Simulation summary

We ran AM05 on Mn3PtNi2Sb3 (space group P3m1, #156) (-3% biaxial strain in the (0001) plane, other dimensions held) and found that its net spin moment is 1.33 μB/atom.

When L10 FePd (at 5 GPa) is calculated with DFT (PBE), the net spin moment is 1.65 μB/atom. In experiments on Fe0.5Pd0.5 (alloy, Fm-3m) at ambient pressure, the saturation moment per atom is 1.586 μB.

We ran SCAN on NiO (space group Fm-3m) (remark: not the ground state; doubtful) and found that its net spin moment is 1.00 μB/atom.

When FeOCl (space group P2/c, #13) is calculated with LDA (VWN), the net spin moment is 0.00 μB/atom.

When Hf3Nb2Cr3N8 (space group Pm, #6) is calculated with r2SCAN meta-GGA, the net spin moment is 0.43 μB/atom.

When FeRhPdAl (space group Pmmm) is calculated with r2SCAN meta-GGA (remark: not the ground state), the net spin moment is 0.91 μB/atom.

When IrCo3 (space group Pm-3m, #221) is calculated with DFT (PBEsol) (remark: doubtful), the net spin moment is 0.99 μB/atom.

We ran r2SCAN meta-GGA on CaYFe4O7 (space group C2) and found that its net spin moment is 0.00 μB/atom.